Formula & Space group & System & Functional & Remark & Result & measured \\
\hline
AlAsO$_4$ (aluminum arsenate) & R32 & (01$\bar{1}$2) surface plane & DD-RSH-CAM, with the vacuum from r²SCAN+rVV10 & - & ionisation energy (DD-RSH-CAM) 12.82 eV; depth of the DD-RSH-CAM conduction band minimum below the vacuum level 4.08 eV & - \\
Ga$_3$InAs$_4$ strained by −0.5% and capped with ZnSe, cation layer first & - & - & VASP (PBE) & positive if it keeps its carrier in the second material & ΔE$_v$ 0.959 eV; conduction-band discontinuity ΔE$_C$ 0.0977 eV & - \\
LaTh$_2$GaAs$_2$ & Imm2 & - & r²SCAN & - & mean atomic volume 28.4 Å3/atom & - \\
Sr2P2O7 & Pnma & - & r²SCAN & - & mean atomic volume 14.4 Å3/atom & volume 14.34 Å³/atom (diffraction) \\
AcTlGe & Imma & - & r²SCAN & - & ΔH$_f$ -0.53 eV per atom & - \\
Li$_2$SnTe$_3$ & C2/m & - & r²SCAN+rVV10 & - & magnetic moment 0.00 Bohr magnetons per atom & - \\
LuIrIn & P-62m & - & r²SCAN & - & crystal density 13.10 g/cc; signed distance to the hull of all other phases (positive above) 9 meV per atom; cohesive energy per atom 5.40 eV per atom; DOS(E$_F$) 0.56 per eV per atom & - \\
CsNi4H2Se2 & Cmmm & (010) surface, no spin & GGA-PBE & - & surface energy σ 0.18 J/m² & - \\
CaAu$_{12}$Pb$_3$Bi$_2$ (031) surface & Imm2 & - & r²SCAN & perhaps lowered by a distortion & surface energy σ 0.70 J/m² & - \\
MoSe$_2$–MoTe$_2$ alloy (50% MoTe$_2$) doped with Nb to 10^20.2 cm⁻³, grown at 675 °C, anion share 0.6 and a hydrogen partial pressure of 10^−0.5 bar, with a post-growth anneal at 650 °C & - & - & VASP (PBEsol with hybrid band edges) & - & log₁₀ of the valence-band hole concentration in cm⁻³ 19.52; acceptor ionization energy 0.128 eV; log10 of the solid solubility limit in atoms/cm³ 20.90; supersaturation expressed as a chemical potential difference -0.241 eV & - \\
ThTeO$_4$ & P2$_1$/c & - & r²SCAN+D4 & - & crystal density 7.56 g/cc; signed distance to the hull of all other phases (positive above) 48 meV per atom & - \\
Er$_3$Pt$_2$ (10$\bar{1}$0) surface & R$\bar{3}$ & - & r²SCAN & - & work function Φ 3.40 eV & - \\